Simulation summary

With HSE06, we obtain for a trimanganese silicide(001) slab (Pmmn, #59) (d_slab = 4.2 Å) (remark: doubtful: the cells may differ in a second way, such as a distortion that only some of them made, so their differences needn't come from the stated change) a net spin moment of 2.73 μ_B/atom.

Calculations on a MgPbSe2(11-20) slab (R3m, #160) (d_slab = 6.0 Å) with sX-LDA yield a calculated VBM–CBM gap of 2.00 eV.

With HISS, we obtain for a V_Cu^× center (site 4 of 4) in ScCu8Sn3 (P3m1, #156) (36-atom host supercell) a mean density of states in a window of roughly ±0.4 eV centred on EF of 0.273 states/eV per atom.

Calculations on the (11-20) surface of CdZn4Se2Te3 (R3m) (6.3 Å film) with HISS yield a calculated lowest direct bandgap of 2.911 eV.

Calculations on a Hg_Zn center in sodium zinc arsenate (I-4, #82) (1 out of 5) with RS-DDH yield a calculated largest spacing between adjacent energy levels near the Fermi level of 5.766 eV and a calculated energy gap between occupied and unoccupied states of 5.766 eV.

With PET-OMAD-S (machine-learned potential), we obtain for Hf3N (R-3c) a softest optical mode frequency at q = 0 (negative if unstable) of 91.16 1/cm.

With r²SCAN, we obtain for a neutral Sb vacancy (3-fold site) in Sb3O4Cl (P2/c) (32-atom cell, from the pure elements) a defect formation enthalpy ΔHf of 4.10 eV.

With r²SCAN, we obtain for ordered Ba0.75Ca0.25Mg (P4/mmm, #123) a mean density of states in a window of roughly ±0.4 eV centred on EF of 0.909 states/eV per atom.

Calculations on an ordered Cd0.8Zn0.2Se0.2Te0.8(11-20) slab (R3m, #160) (d_slab = 4.5 Å) with HSE06 yield a calculated VBM–CBM gap of 2.78 eV.

With HSE06, we obtain for Pb7S3Se4 (C2/m, #12) a calculated largest spacing between adjacent energy levels near the Fermi level of 0.799 eV and a calculated energy gap between occupied and unoccupied states of 0.799 eV.

With HSEsol, we obtain for Sc substituting for Zr in ZrZn3 (Pm-3m) (1 in 8) a mean density of states in a window of roughly ±0.4 eV centred on EF of 0.521 states/eV per atom.

Calculations on orthorhombic silicon diselenide with rev-vdW-DF2 yield a mean atomic volume of 27.7 Å3/atom. Experimentally, it has a volume of 28.28 Å³/atom (diffraction).